Computed values

Crystal	Symmetry	System	Method	Remark	Result	observed
Heusler Ni₂LiGe	Fm3̄m	-	RPA on RPBE's orbitals, for r2SCAN's lowest face	-	surface energy by the RPA 1.34 J/m²	-
tetragonal AlFe₅Mn₂ (100) surface	I4/mmm	-	DFT (r2SCAN)	-	surface energy 2.14 J/m2	-
hexagonal GaHf₂N	P6₃/mmc	-	TASK	-	calculated band gap 0.00 eV	-
cubic ordered V₃Ge₀.₅Si₀.₅	Pm3̄	-	DFT (r2SCAN)	the magnetic order is undecided	net moment 0.17 μB/atom	-
tetragonal AgPrOSe	P4/nmm	-	hybrid DFT (HSE06)	4f levels left out	calculated least direct gap 2.06 eV; calculated band gap with spin-orbit coupling 1.96 eV	-
orthorhombic SnMgSr (001) surface	Pnma	-	DFT (r2SCAN)	-	surface energy 0.73 J/m2	-
YMoN2	Pnma	-	DFT (r2SCAN)	-	elongation of the equilibrium shape 1.068; flatness of the equilibrium shape 1.03; share of the equilibrium shape on its main form of face 24 %; mean surface energy of the equilibrium shape 1.87 J/m²; formation energy of a 5 nm particle -1.135 eV per atom; sphericity of the equilibrium shape 0.95	-
Ta4N5	I4/m	(001) surface, sites: 1	RPA, on RPBE's structures	-	adsorption energy of H in the RPA -0.16 eV	-
monoclinic NiHg₂K₂Br₈ (111̄) surface	C2/m	-	HSE06, as a correction to r2SCAN+rVV10	-	ionisation energy by HSE06 6.38 eV; electron affinity by HSE06 at the most stable face 3.64 eV	-
rhombohedral Nb₇AgLi₂₄O₃₂	R3m	-	hybrid DFT (HSE06)	-	calculated band gap 2.74 eV	-
monoclinic Co₁₆ZnGe₇O₃₂	Cm	-	hybrid DFT (HSE06)	-	largest atomic moment 2.99 μB; magnetisation 1.01 T; lead of parallel spins over the best other order 2 meV per magnetic atom	-
hexagonal Al₂Pt₃La	P6/mmm	B in an interstitial position	DFT (r2SCAN)	sensitive to the k-mesh	binding energy of one added B atom -2.03 eV	-
LaNi2ZnAl4	Immm	-	DFT (r2SCAN)	-	shear modulus 58 GPa; Young's modulus 146 GPa	-
cubic dinitrogen tetroxide	-	-	r2SCAN+rVV10	-	volume 12.2 Å³/atom	volume = 12.94 Å³/atom (100 K, diffraction)
orthorhombic LiScC₂N₄	Pbcn	-	r2SCAN+rVV10	-	volume 11.3 Å³/atom	-
tetragonal ordered Mg₀.₂Cd₀.₈Te	I4̄m2	-	r2SCAN+rVV10	-	density 5.37 g/cm³; energy above competing phases 1 meV/atom; cohesive energy 2.58 eV/atom	-